Co₂ZrCa (space group P4/mmm) | PBEsol+SOC | net magnetic moment μ 0.14 μ_B/atom
CdPb₃Te₂S₂ (space group Pmmm) | GAM | computed band-gap energy 0.31 eV
Nb₂O₅ (space group Fdd2) | HSE06 hybrid DFT | computed smallest direct gap 5.594 eV; vs experiment: Nb2O5 (orthorhombic T-phase, Pbam): band gap 3.42 eV (powder, UV-vis spectroscopy)
InCuSn₂ (space group P4/mmm) | r2SCAN meta-GGA | mean atomic volume 22.8 Å3/atom